Calculated properties

PBE+D3 run on cesium lithium indium chloride (Cs2LiInCl4) (P4mm), selenium on the chlorine site (next to 1 Li), 1/16 substitution finished: cell spin magnetic moment = 1 Bohr magnetons, maximum atom-resolved spin moment = 0.781 Bohr magnetons
GGA-PBEsol run on Ti-Ta-Al compound Ti2TaAl5 (P4/mmm), neutral aluminum vacancy (next to 8 Al and 4 Ti), supercell size: 32 atoms finished: density of states within about 0.4 eV of the Fermi energy = 0.594 states/eV per atom
r²SCAN run on Ti4IrNi3Si4 (Pm) finished: lattice parameter a = 6.178 Å, b = 3.675 Å, length of lattice vector c = 7.060 Å
GGA-PBEsol run on SiGe7 (R3m), neutral germanium vacancy (site 3 of 3), 32-atom supercell at +1.6% (111) epitaxial strain finished: mean outward NN displacement Δr around the defect = -0.202 Å, displacement d_max of the most displaced host atom = 0.258 Å
HSE06@PBE run on MgZnO2 (P3m1), (11-20) surface, 9.9 Å film finished: computed band gap E_g = 3.8 eV [experimental value: Mg0.5Zn0.5O (alloy): band gap = 4.5 eV (film)]
GGA-PBEsol run on HfSSe (P2/m), two-dimensional (2D) nanosheet, number of layers: 4 finished: ionization energy = 5.7 eV
GGA-PBEsol run on hexagonal Na3Sb (P63/mmc) finished: computed band gap E_g = 0.4 eV [experimental value: band gap = 1.1 eV (hexagonal, Na3As type, n-type)]
GGA-PBE run on rhombohedral dibismuth triselenide, two-dimensional (2D) nanosheet, number of layers: 2 finished: computed minimum direct band gap = 0.528 eV [experimental value: Bi2Se3 (tetradymite-type layered, R-3m): optical gap = 0.52 eV (few layers, film, 6 layers, optical absorption)]
GGA-PBEsol run on Sc2Y3AlN6 (P2/m), neutral Y vacancy (site 1 of 2), 24-atom cell, from the pure elements (remark: doubtful: it includes the strain energy of another functional's geometry) finished: energy of formation = 9.0 eV
optB86b-vdW run on Heusler LiAg2Sn (Fm-3m), (110) surface, 9.3 Å film finished: density of states within about 0.2 eV of the Fermi energy = 0.289 states/eV per atom
optB88-vdW run on MoSSe (P63mc) finished: m_h* (harmonic average over directions) = 0.795 mₑ
r²SCAN run on In2TeSe (P4/mmm), neutral selenium-on-indium antisite (next to 4 Se and 2 Te), supercell size: 32 atoms finished: density of states within about 0.4 eV of the Fermi energy = 0.348 states/eV per atom